Simulation summary

| crystal | symmetry | system | theory | remark | result | measured |
|---|---|---|---|---|---|---|
| Nb$_4$N$_5$ | I4/m | - | r2SCAN+DMFT at 600 K, paramagnetic, with an assumed rate for phonons | with mostly assumed scattering | dc resistivity ρ at T = 600 K (DMFT) 31 μΩ-cm; DMFT Seebeck coefficient at 600 K 4.8 uV/K | - |
| NiAsO$_3$ | P$\bar{3}$1m | (0001) face | r2SCAN | - | vacuum work function 5.8 eV | - |
| fergusonite lanthanum orthoniobate | - | - | r2SCANh | - | net magnetic moment μ 0.0 μ_B/atom | - |
| Ca$_2$Pd$_6$As$_2$P$_3$ | I4/mmm | - | r2SCAN | - | bulk modulus B$_0$ 120 GPa | - |
| MgAg$_5$Al$_2$ | Fmm2 | - | r2SCAN | - | net magnetic moment μ 0.0 μ_B/atom | - |
| chalcopyrite BeSnP$_2$ | - | (211) face | r2SCAN | may be polar | surface energy γ 1.1 J/m2 | - |
| Al2Se3 | Cc | - | AMSET without the carriers' screening of phonons (r2SCAN's bands fitted to HSE06's, with spin-orbit coupling) | - | polar optical phonon (POP) fraction of intrinsic hole scattering at 600 K 92 %; thermoelectric power factor (PF) anisotropy ratio, best/worst axis, with hole doping optimized for the best axis (AMSET, T = 600 K) 32.0; maximum p-type power factor along the best axis at 600 K from AMSET 12.4 μW/(cm K²); p-type conductivity at p = 10¹⁹ cm⁻³ and 600 K (AMSET) 4 S/cm; AMSET carrier mobility at a p-type doping level of 10¹⁹ cm⁻³ and T = 600 K 2 cm²/(V s) | - |
| Na$_2$Er(CO$_3$)(PO$_4$) | P2$_1$/m | - | PBE0 | 4f levels left out | calculated band gap 7.2 eV | - |
| RbSc(SeO$_3$)$_2$ | R$\bar{3}$m | - | HSE06 | - | calculated band gap 4.9 eV | RbSc(SeO3)2 (P63mc): optical gap = 4.9 eV (298 K, UV-vis diffuse reflectance) |
| Ca$_3$PbS$_4$ | R$\bar{3}$m | - | r2SCAN+rVV10 | - | D$_{calc}$ 3.99 g/cm^3; formation energy ΔE$_{cp}$ relative to the most competing phases 13 meV/atom; cohesive energy per atom 4.77 eV/atom | - |
| epsilon-GaTe | P-6m2 | - | r2SCAN | - | electronic part of the relative permittivity at the r²SCAN level 7.94 | GaTe (C2/m): electronic permittivity = 6.2 |
| Nb$_3$Ge$_2$ | P4/mbm | - | PBEsol | - | electron-phonon resistivity at 300 K along the direction of highest conductivity 46.01 μΩ-cm; electrical resistivity anisotropy ratio (max/min) 2.17; phonon contribution to the electrical resistivity at 77 K (Ziman formula) 8.84 μΩ-cm; temperature coefficient of the phonon-limited resistivity at 300 K 0.362 % per K; Drude relaxation time at 300 K 5.9 fs; ħω_p (PBEsol) 3.84 eV | - |
| Fe$_8$Ir | I4/mmm | u: 0.0, j: 0.0, double counting: fixed, kelvin: 600, wavelength: 248 | r2SCAN+DMFT at 600 K with U = 0 eV, J = 0 eV and a fixed double counting | - | E$_g$ from paramagnetic DMFT optics 0.0 eV; DMFT-calculated reflectivity R at λ = 248 nm 57 %; DMFT absorption coefficient at 248 nm 117.2 per μm; conductivity spectral weight from 0 to 0.5 eV in DMFT, normalised to its band-theory value 100 %; α$_{sol}$ (flat metal surface, DMFT) 27 %; T$_{vis}$ of a 10 nm metal film from DMFT 12 % | - |
| ScAsS | P2$_1$/m | - | r2SCAN, harmonic | - | min. optical phonon freq. at Γ (DFT-r2SCAN, neg. if imag.) 94 cm^-1; highest Γ-point phonon frequency without LO-TO splitting (r2SCAN) 282 cm^-1; softest cell-doubling zone-boundary phonon in r2SCAN (imaginary frequencies given as negative) 55 cm^-1; frequency of the leading phonon instability in r²SCAN (negative, 0 if no mode is unstable) 0 cm^-1; maximum phonon energy ħω_max (r²SCAN) 327 cm^-1; r²SCAN mean phonon frequency 198 cm^-1 | - |
| LiN | Immm | - | r2SCAN | - | cell volume per atom 9 Å³ per atom | - |
| CdAlSbTe | R3m | temperature: 900, bands: hse06, doping: 20 | r2SCAN's bands fitted to HSE06's (with spin-orbit coupling) | - | signed HSE06+SOC energy gap of the underlying bands (negative = overlap) 1.44 eV | - |
| SrTi$_2$Nb$_2$O$_6$ | P4/mmm | - | HSE06 | - | D$_{calc}$ 5.82 g/cm^3; formation energy ΔE$_{cp}$ relative to the most competing phases 50 meV/atom | - |
| Sc$_4$GeSe$_3$ | Pm$\bar{3}$m | - | r2SCAN, for the best-conducting or the mean polarisation | above a zero of ε1 at 1.39 eV that is too damped to count | energy of the lowest-lying plasmon mode for the most conducting or the mean polarization 18.29 eV | - |
| YZr5O12 | P1 | - | r2SCAN, with HSE06's ε∞ | - | top of the phonon spectrum at Γ with the LO–TO correction applied 765 cm^-1; Δn(0) 0.64 | - |
| KBrF4 | I4/mcm | - | HSE06+D3 | - | cell volume per atom 17 Å³ per atom | volume = 17.61 Å³/atom (diffraction) |
| Cu2MnAlSe4 | I-4 | - | r2SCAN | - | D$_{calc}$ 4.96 g/cm^3; formation energy ΔE$_{cp}$ relative to the most competing phases 7 meV/atom; cohesive energy per atom 3.75 eV/atom; N(E$_F$) 0.40 per eV per atom | - |
| TiNbAlC | P6$_3$mc | spin-orbit: if heavy | isotropic Eliashberg theory in r2SCAN | - | superconducting T$_c$ within the isotropic approximation to Eliashberg theory 0.0 K | - |
| VFe | Pm$\bar{3}$m | - | r2SCAN | - | largest atom-resolved magnetic moment 2.46 Bohr magnetons; magnetisation μ$_{0M}$ 0.37 T; absolute spin polarisation at the Fermi level 33 % | ordered moment = 0.91 μB (for Fe, ordered alloy, average Fe moment), saturation moment per atom = 0.49 μB (CuZn type, 0 K, ordered state) |
| Fe8Ga2Ge | C2/m | - | r2SCAN | - | largest atom-resolved magnetic moment 2.73 Bohr magnetons; magnetisation μ$_{0M}$ 1.77 T; absolute spin polarisation at the Fermi level 31 %; energy of the lowest non-ferromagnetic order relative to the ferromagnetic state 55 meV per magnetic atom | - |
| zinc-blende ZnSe | F-43m | bands: hse06, direction: fastest, kelvin: 300, field: 100, length: 50 | ensemble Monte Carlo (on r2SCAN's valleys corrected by HSE06) | - | electron peak velocity v$_{peak}$ 1.83 10⁷ cm/s; field strength at which the electron drift velocity rises to 90% of its maximum 22 kV/cm; electric field at peak electron drift velocity 28 kV/cm; electron drift velocity reduction from E$_{peak}$ to 2E_peak 35 %; electron drift velocity under an applied field of 100 kV/cm 0.89 10⁷ cm/s; average electron energy at 100 kV/cm 1.217 eV | - |
| La$_8$Ge$_5$Se | I$\bar{4}$ | - | r2SCAN | - | heat of formation -1.1 eV/atom | - |
| Ag$_2$InAlTe$_4$ | I$\bar{4}$ | - | rev-vdW-DF2 | - | cell volume per atom 32 Å³ per atom | - |
| bridgmanite (magnesium metasilicate) | - | (001) face | r2SCAN | - | ionisation energy 6.8 eV | - |
| HfSnO4 | Cmmm | - | r2SCAN+U | - | net magnetic moment μ 0.0 μ_B/atom | - |
| wurtzite MgTe | P63mc | - | r2SCAN | - | heat of formation -1.1 eV/atom | formation enthalpy = -209.3 kJ/mol, or -1.085 eV/atom (wurtzite, 298 K) |
| Ba$_3$Bi$_2$TeO$_9$ | P$\bar{3}$c1 | - | BSE on r2SCAN | - | O K-edge linear dichroism 0.40 Mb; energy of the first O K-edge peak below the conduction band minimum (BSE) 1.1 eV | - |
| Ti6Al2C | P-3m1 | - | r2SCAN, from the optical spectrum | - | intraband plasma frequency 1.93 eV | - |